Simulation summary

Task: estimate the rMS-RPBEl result for tetragonal magnesium ditantalate (MgTa₂O₆) [P4₂/mnm, tetragonal].
Answer: volume 11.7 Å³ per atom
As measured, it has a volume of 11.38 Å³/atom (diffraction).

Task: estimate the MACE-MPA-0 (machine-learned potential) result for tetragonal intermetallic RhNiZn₂ [I4/mmm, tetragonal].
Answer: volume 13.1 Å³ per atom

Task: estimate the hybrid DFT (HSE06) result for β-PbO [Pbcm].
Answer: calculated band gap 2.95 eV
As measured, it has a band gap of 2.7 eV (orthorhombic, indirect).

Task: estimate the LDA (VWN) result for tetragonal ScGeS [P4/nmm, tetragonal].
Answer: density of states within about 0.2 eV of the Fermi level 0.328 states/eV per atom

Task: estimate the DFT-LDA result for monoclinic lead tin oxide (PbSn₄O₉) [C2, monoclinic].
Answer: electron effective mass 1.68 electron masses

Q: What does HSE03 give for FeCo2Ga [Fm-3m] (+2.4% biaxial strain in the (001) plane)?
A: The lowest optical phonon at the zone centre (negative if imaginary) is 188.8 cm⁻¹.

Q: What does DFT (PBEsol) give for MgV2O6 [C2/m] (-2.4% biaxial strain in the (010) plane) (remark: without LO-TO splitting)?
A: The highest zone-center phonon is 1005 cm⁻¹.
In the lab, unstrained MgV2O6 (monoclinic brannerite-type, C2/m) shows a highest zone-centre phonon of 922 cm⁻¹ (powder, 300 K, Raman).

Task: estimate the DFT (PBEsol) result for tetragonal calcium nickel platinum nitride (Ca₂NiPtN) [P4/mmm, tetragonal] (remark: without LO-TO splitting).
Answer: highest zone-center phonon 893 cm⁻¹

Q: What does DFT (PBEsol) give for cubic Fr₂AgAsCl₆ [Fm3̄m, cubic] (+2.4% biaxial strain parallel to (001))?
A: The static dielectric constant is 22.0.

Q: What does DFT (PBEsol) give for cubic gold (Au) [Fm3̄m, cubic] (+1.5% biaxial strain parallel to (111))?
A: The resistivity times mean free path, ρλ (in the basal plane) is 8.479 10⁻¹⁶ Ω m², the resistivity times mean free path, ρλ (along c) is 8.409 10⁻¹⁶ Ω m² and the mean in-plane stress, positive in tension is 2.094 GPa.

Task: estimate the DFT (r2SCAN) result for tetragonal intermetallic TiTaCu [P4/nmm, tetragonal].
Answer: density of states within about 0.2 eV of the Fermi level 0.897 states/eV per atom

Q: What does MACE-MPA-0 (machine-learned potential) give for tetragonal thallium barium platinum oxide (Tl₂BaPtO₄) [I4̄m2, tetragonal] (remark: without LO-TO splitting)?
A: The highest zone-center phonon is 502 cm⁻¹.

Q: What does PBEsol+U give for tetragonal Rb₂MnCl₅Br [I4mm, tetragonal]?
A: The electron effective mass is 0.70 electron masses.

Q: What does B1WC give for rhombohedral As₂SSe₂ [R3̄m, rhombohedral] (+3% biaxial strain parallel to (0001))?
A: The calculated band gap is 0.72 eV.
Measurements on unstrained As2SSe2 (amorphous) find an optical gap of 1.62 eV (298 K, photon energy where absorption coefficient is about 8 cm-1, optical transmission).

Task: estimate the DFT (r2SCAN) result for tetragonal ordered Sc₀.₂₅Ga₀.₅Al₀.₂₅N [I4̄, tetragonal].
Answer: calculated band gap 3.42 eV

Task: estimate the optPBE-vdW result for monoclinic ordered BiSbS₀.₅Se₀.₅Te₂ [Cm, monoclinic] (under uniaxial strain of +1% in the [001] direction).
Answer: energy relative to the unstrained cell 0.478 meV/atom and uniaxial stress, positive in tension 0.478 GPa

Task: estimate the DFT (PBEsol) result for hexagonal Zr₄SnC₂As [P6̄m2, hexagonal].
Answer: phonon-limited resistivity at 300 K 20.6 μΩ cm

Q: What does hybrid DFT (HSE06) give for CuCdGaSe3 [Cm]?
A: The volume is 24.3 Å³ per atom.

Q: What does vdW-DF-cx give for hexagonal intermetallic SrMgAl₄ [P6/mmm, hexagonal]?
A: The bulk modulus is 46 GPa.

Task: estimate the DFT (r2SCAN) result for monoclinic tin lead silicide (Sn₅Pb₃Si₂) [Cm, monoclinic] (in the Sn₅Ge₃Si₂ lattice).
Answer: calculated band gap 0.00 eV

Q: What does SCAN+rVV10 give for hexagonal Ni₃Sn (remark: doubtful: it includes the strain energy of another functional's geometry)?
A: The formation energy is -0.14 eV per atom.
When it is measured, the formation enthalpy is -97.3 kJ/mol (298 K).

Task: estimate the DFT (r2SCAN) result for orthorhombic magnesium zinc tin oxide (Mg₂ZnSn₃O₆) [Fmm2, orthorhombic].
Answer: mean electronic relative permittivity 4.205 and long-wavelength refractive index (mean over directions) 2.051

Q: What does r²SCAN+SOC give for tetragonal intermetallic Ti₄IrAg [P4/mmm, tetragonal] (at p = 8 GPa)?
A: The density of states within about 0.2 eV of the Fermi level is 0.473 states/eV per atom.

Task: estimate the hybrid DFT (HSE06) result for half-Heusler ZrPdSn.
Answer: calculated band gap 0.69 eV

Task: estimate the PET-OMat-S (machine-learned potential) result for rhombohedral Pb₃GeO₈ [R3̄, rhombohedral] (remark: without LO-TO splitting).
Answer: highest zone-center phonon 585 cm⁻¹

Q: What does optB88-vdW give for trigonal ordered Rb₀.₅Cs₀.₅ZnAs [P3̄m1, trigonal] (remark: doubtful: the gap is so narrow that the bands may be inverted)?
A: The hole mass (harmonic mean over directions) is 0.051 m_e.

Task: estimate the PBE0 result for tetragonal ordered Cd₀.₂₅Hg₀.₂₅Zn₀.₅Te [P4̄2m, tetragonal].
Answer: calculated band gap 1.86 eV

Task: estimate the hybrid DFT (HSE06) result for Ga4PAsSb2 [Pmm2] (-0.75% uniaxial strain along [010]) (remark: without LO-TO splitting).
Answer: highest zone-center phonon 335 cm⁻¹

Task: estimate the MACE-MPA-0 (machine-learned potential) result for D022 vanadium trialuminide [I4/mmm, tetragonal] (under uniaxial strain of +0.8% in the [100] direction).
Answer: energy relative to the unstrained cell 0.245 meV/atom and uniaxial stress, positive in tension 0.691 GPa

Q: What does DFT (PBEsol) give for rhombohedral GaAl₃BP₅ [R3m, rhombohedral] (-1% biaxial strain parallel to (0001)) (remark: doubtful)?
A: The mean electronic relative permittivity is 9.408 and the long-wavelength refractive index (mean over directions) is 3.067.

Task: estimate the TASK result for orthorhombic dinitrogen oxide (N₂O) [Pnma, orthorhombic] (at p = 2 GPa).
Answer: calculated smallest direct gap 7.105 eV

Q: What does PET-OMAD-S (machine-learned potential) give for tetragonal ordered YSc₀.₅In₀.₅N₂ [I4/mmm, tetragonal] (at p = 3 GPa)?
A: The volume is 13.0 Å³ per atom.